Q: What does r2SCAN+rVV10 give for hafnium ditelluride (P-3m1, No. 164)?
A: The DOS within ~0.4 eV of EF is 0.220 states/eV per atom.

Task: estimate the PBE+D3(BJ) result for K2MgH2F2 (I4/mmm) (remark: doubtful).
Answer: orientationally averaged effective hole mass (harmonic average) 2.634 m_e

Q: What does optB86b-vdW give for a two-dimensional (2D) nanosheet of Mo3ReS8 (Cm, No. 8) (2L) (remark: doubtful)?
A: The WF is 4.50 eV.

Task: estimate the PW91 result for hafnium oxide (100) (P42/nmc, No. 137) (d_slab = 10.8 Å).
Answer: electron affinity (EA) 2.31 eV
In the lab, HfO2 (phase not stated) shows an electron affinity of 2.5 eV.

Q: What does PW91 give for a neutral Te vacancy defect (Vac_Te) (next to 1 Bi and 2 Sb) in a sheet of BiSbTe3 (cell size N_atoms = 20) (remark: doubtful)?
A: The electron affinity (EA) is 4.35 eV.

Task: estimate the GGA-PBEsol result for w-boron nitride (10-10) (P63mc, No. 186) (d_slab = 8.8 Å).
Answer: electron affinity (EA) 2.71 eV
When BN (cubic, F-43m) is measured, the electron affinity is -0.3 eV.

Task: estimate the GGA-PBEsol result for the (11-20) surface of Ga3Al2As3Sb2 (R3m) (4.1 Å film).
Answer: VBM depth below vacuum 5.22 eV

Q: What does PET-OMat-S (machine-learned potential) give for InGaSb2 (11-20) (P3m1, No. 156) (d_slab = 8.9 Å)?
A: The surface energy γ is 0.32 J/m2.

Q: What does MS2 give for a sheet of TiMoTe2Se2 (remark: doubtful: it includes the strain energy of another functional's geometry)?
A: The alloy formation energy referenced to the corresponding TiMoSe4 and TiMoTe4 sheets is -7.763 meV atom⁻¹.

Q: What does GGA-PBEsol give for Ba2AlTaO6 (Fm-3m)?
A: The formation energy from the elements is -3.12 eV atom⁻¹.

Task: estimate the vdW-DF-cx result for a C atom occupying a N lattice site (C_N) (site 8 of 8) in SnGeSiN4 (Pm, No. 6) (dopant: C, 12.5%).
Answer: net magnetic moment of the simulation cell (spin only) 1 μ_B and largest atomic spin magnetic moment 0.569 μ_B

Q: What does r2SCAN meta-GGA give for HfZrO4 (I41/a)?
A: The atomic volume is 11.1 Å3/atom.

Q: What does GGA-PBEsol give for a neutral Ti-on-W antisite defect (Ti_W) in TiWCu (P3m1, No. 156) (pure-element reservoirs, 27-atom supercell) (remark: doubtful: it includes the strain energy of another functional's geometry)?
A: The defect formation enthalpy ΔHf is -0.45 eV.

Task: estimate the r2SCAN meta-GGA result for a neutral O interstitial in wurtzite MgS (P63mc) (under +1.6% of biaxial strain in the (0001) plane, 36-atom cell, S-rich) (remark: doubtful: it includes the strain energy of another functional's geometry).
Answer: defect formation enthalpy ΔHf -0.71 eV

Q: What does RPBE give for In4AlAs5 (11-20) (R3m, No. 160) (d_slab = 6.5 Å)?
A: The computed band-gap energy is 0.61 eV.

Task: estimate the PW91 result for Pb3Sn (0001) (P63/mmc, No. 194) (d_slab = 5.6 Å) (remark: doubtful: it includes the strain energy of another functional's geometry).
Answer: surface energy γ 0.18 J/m2

Q: What does r2SCAN meta-GGA give for Co3Ga (P63/mmc, No. 194)?
A: The DOS within ~0.2 eV of EF is 1.115 states/eV per atom, the spin polarization P close to the Fermi level is -67.76 % and the largest atomic spin magnetic moment is 1.605 μ_B.

Task: estimate the GGA-PBEsol result for AuCuAl4 (Cmme, No. 67).
Answer: atomic volume 16.1 Å3/atom

Task: estimate the LDA (VWN)+SOC result for a two-dimensional (2D) nanosheet of PtTe (R-3m, No. 166) (number of layers: 1).
Answer: computed band-gap energy 0.00 eV
When bulk PtTe (R-3m) is measured, the band gap is 0 eV (a metal, no gap).

Task: estimate the GFN1-xTB (tight binding) result for CSi3 (P3m1, No. 156).
Answer: DOS within ~0.4 eV of EF 0.100 states/eV per atom

Q: What does rev-vdW-DF2 give for P substituting for Se (next to 1 Pt and 2 Ti) in TiPtSe2Te2 (Pm) (1 in 8)?
A: The ΔE_sub is 0.87 eV.

Q: What does GGA-PBE give for a neutral Al vacancy defect (Vac_Al) (next to 1 N) in Ga4Al2N5P (P3m1, No. 156) (pure-element reservoirs, 36-atom supercell) (remark: doubtful: it includes the strain energy of another functional's geometry)?
A: The defect formation enthalpy ΔHf is -0.01 eV.

Task: estimate the PET-MAD-S 1.6 (machine-learned potential) result for SrPb2Al3Ge3H3 (R3, No. 146).
Answer: isotropic shear modulus μ (Hill approximation) 25.47 GPa, E_Hill 62.80 GPa, max. Γ phonon freq. (computed cell) 1432 cm-1, Poisson's ratio (Voigt–Reuss–Hill average) 0.233, longitudinal sound velocity vl (polycrystalline) 3.618 km/s and transverse wave speed cT in a polycrystalline solid 2.135 km/s

Q: What does GGA-PBEsol give for a P atom occupying a S lattice site (P_S) in zirconium silicon sulfide (Cmme, No. 67) (+1.6% (110) epitaxial strain, dopant fraction 1/8)?
A: The computed HOMO-LUMO energy gap ΔEHL is 0.000 eV.

Q: What does GGA-PBEsol give for Ti2CN (110) (P4/mmm, No. 123) (d_slab = 8.5 Å)?
A: The mean nearest-neighbor separation is 2.057 Å, the slab thickness between the outermost nuclei is 6.495 Å and the minimum distance between any two atoms is 1.969 Å.

Task: estimate the GGA-PBE result for a neutral Mn vacancy defect (Vac_Mn) in Li2MgMn3O8 (R-3m, No. 166) (pure-element reservoirs, 28-atom supercell).
Answer: defect formation enthalpy ΔHf 8.76 eV

Task: estimate the r2SCAN+D3(BJ) result for a two-dimensional (2D) nanosheet of 4H-cadmium iodide (P63mc, No. 186) (number of layers: 1).
Answer: electron effective mass 0.47 m_e

Q: What does r2SCAN+SOC give for a neutral Hf-on-Zr antisite defect (Hf_Zr) (site 1 of 2) in HfZr3CN3 (Pmmm, No. 47) (cell size N_atoms = 32)?
A: The DOS within ~0.4 eV of EF is 0.280 states/eV per atom.

Task: estimate the GGA-PBE result for a slab model of the (11-20) surface of SrLa (approximately 8 Å thick, with Ca on the outermost Sr sites).
Answer: computed band-gap energy 0.00 eV

Q: What does GGA-PBE give for Pb4SnSe4Te (11-20) (R3m, No. 160) (d_slab = 8.7 Å)?
A: The VBM depth below vacuum is 4.52 eV.

Q: What does DFT-LDA give for a neutral Sb interstitial (Sb_i) in BiSb3S3Te3 (P1, No. 1) (pure-element reservoirs, 30-atom supercell) (remark: doubtful: it includes the strain energy of another functional's geometry)?
A: The defect formation enthalpy ΔHf is 1.92 eV.

Q: What does GGA-PBEsol give for LiIn (110) (Pm-3m, No. 221) (d_slab = 4.7 Å)?
A: The computed band-gap energy is 0.00 eV.